Calculated properties

Crystal; Symmetry; Case; Functional; Remark; Result; observed
Bi4SeS2; R-3m; -; r2SCAN+rVV10; -; "shear modulus 17 GPa; Young's modulus 45 GPa"; -
Ba2Pt2O5; P21/m; -; r2SCAN+U; -; volume 16.7 Å³/atom; -
Ag3TaS4; P-43m; (100)-oriented surface; DFT-r2SCAN; -; ionization energy 4.65 eV; -
Rb2MgSiTe2Se2; P-421m; -; DFT-HSE06; -; "theoretical least direct gap 2.69 eV; theoretical band gap with spin-orbit coupling 2.45 eV"; -
Ag5ZnBeAl5Te12; C2; -; HSEsol; -; volume 28.9 Å³/atom; -
Hf6Zr10Al4C13S7; P3m1; -; DFT-r2SCAN; -; volume 14.5 Å³/atom; -
Y3ZnPO3F2; P4/nmm; -; DFT-r2SCAN; -; "shear modulus 51 GPa; Young's modulus 133 GPa"; -
Nb6O; Fddd; (110)-oriented surface; DFT-PBEsol; -; surface energy 2.47 J/m2; -
Sr2CaFeSi4O12; C2; -; DFT-r2SCAN; -; theoretical band gap 1.25 eV; -
MnCoNiGa; P42/mmc; -; DFT-r2SCAN; -; "largest atomic moment 3.39 μB; magnetisation 1.24 T; size of the spin polarisation at Fermi level 49 %; lead of parallel spins over the best other order 108 meV per magnetic atom"; MnCoNiGa (F-43m): saturation moment per atom = 1.117 μB (5 K, SQUID magnetometry)
La2WO6; C2/c; -; DFT-r2SCAN; -; "density 6.87 g/cm³; energy above competing phases 75 meV/atom; cohesive energy 6.85 eV/atom"; -
Ni3Pd4; C2/m; (111)-oriented surface; DFT-r2SCAN; -; work function 4.65 eV; -
Ba4ErRu3O12; C2/m; -; DFT-r2SCAN; "4f moments left out; the magnetic order is undecided"; net magnetic moment 0.00 μB/atom; -
AgAuTeS3; P21/m; -; DFT-r2SCAN; -; "density 6.27 g/cm³; energy above competing phases 21 meV/atom; cohesive energy 2.96 eV/atom"; -
WAl6; Cmcm; -; DFT-PBEsol; -; net magnetic moment 0.00 μB/atom; -
CdZn2S3; Cmc21; (310)-oriented surface; DFT-r2SCAN; -; surface energy 0.47 J/m2; -
BiZn6Al6Ir5O24; P-3m1; -; DFT-r2SCAN; -; theoretical band gap 0.88 eV; -
spinel cadmium indium selenide; -; -; DFT-r2SCAN; -; electronic permittivity by r2SCAN 8.01; -
Np4CN3; Pm-3m; (100)-oriented surface, slab: large; BEEF-vdW, on RPBE's structures; -; "adsorption energy of H by BEEF-vdW 0.20 eV; adsorption energy of N by BEEF-vdW -1.56 eV; adsorption energy of H less that of N by BEEF-vdW 1.76 eV"; -
K2TaNbO6; P4mm; -; DFT-r2SCAN; -; "density 5.80 g/cm³; energy above competing phases 2 meV/atom; cohesive energy 6.16 eV/atom"; -
Cu2BeSiTe4; I-4; -; DFT-HSE06; -; "theoretical least direct gap 1.71 eV; theoretical band gap with spin-orbit coupling 1.16 eV"; -
SrGa4Se7; Pmn21; -; r2SCAN+rVV10; -; formation energy -0.97 eV/atom; -
Ti3AlB4N2; P63/mmc; -; DFT-r2SCAN; -; theoretical band gap 0.00 eV; -
Ni3Cu6Ag2Au2Al6; I4/mmm; (001)-oriented surface, spin polarisation off; DFT-r2SCAN; -; work function 4.16 eV; -